{"formula": "VNF", "sg": "Cmmm, No. 65", "xc": "GGA-PBEsol", "remark": "not the ground state", "magnetic moment [μB per atom]": 0.33}
{"formula": "TiTe2", "case": "sheet", "xc": "HSEsol", "remark": "doubtful: this k-mesh is coarse for a metal", "electron work function [eV]": 4.89}
{"formula": "InSr₂SbN₄", "sg": "C2/m, No. 12", "xc": "GGA-PBE", "effective mass of electrons [mₑ]": 0.12}
{"formula": "wurtzite AlSb", "xc": "GGA-PBE", "V/N [Å³ per atom]": 30.2, "experiment": "AlSb (F-43m): volume = 28.86 Å³/atom (diffraction)"}
{"formula": "BiMn₂As", "sg": "P6̄m2, No. 187", "xc": "SevenNet-l3i5 (machine-learned potential)", "elastic stiffness coefficient c44 [GPa]": 48.28, "Poisson's ratio from the Hill-averaged bulk and shear moduli": 0.312, "aggregate compressional wave velocity VP [km/s]": 3.489, "polycrystalline shear wave velocity [km/s]": 1.822, "Debye temperature from elastic constants [K]": 224.1}
{"formula": "zinc blende BP", "xc": "WC", "theoretical band gap Eg [eV]": 1.21, "experiment": "band gap = 2.1 eV"}
{"formula": "ZrSe₂", "case": "two-dimensional structure, in the SnSe₂ lattice", "xc": "HSE", "electron affinity χ [eV]": 4.88}
{"formula": "CdCu₃", "sg": "Pmmm, No. 47", "xc": "MACE-MPA-0 (machine-learned potential)", "remark": "doubtful", "ΔEf [eV/atom]": 0.05}
{"formula": "Sc₅C₃N", "sg": "P6₃mc, No. 186", "xc": "PET-OMat-S (machine-learned potential)", "lowest zone-center optical phonon frequency (negative if imaginary) [cm-1]": 54.15}
{"formula": "ordered LiTa₀.₅Nb₀.₅O₃", "sg": "R3, No. 146", "case": "+3% strain along [0001], no Poisson relaxation", "xc": "PET-OMAD-S (machine-learned potential)", "energy relative to the unstrained structure [meV per atom]": 7.040, "σ_uniaxial (tensile > 0) [GPa]": 6.967}
{"formula": "Ga₃Cr₂Sr", "sg": "Cmcm, No. 63", "xc": "GGA-PBE", "maximum spin magnetic moment on a single atom [μ_B]": 0.810}
{"formula": "TiSiC₂", "sg": "R3m, No. 160", "case": "uniaxial strain ε = +2% along [0001]", "xc": "GGA-PBE", "lattice parameter a [Å]": 3.179, "c [Å]": 16.43, "density [g/cm3]": 3.462, "average distance from each atom to its closest neighbor [Å]": 1.951, "d_min(Si–first shell) [Å]": 1.930, "distance from Si to its farthest first-shell neighbor [Å]": 1.934}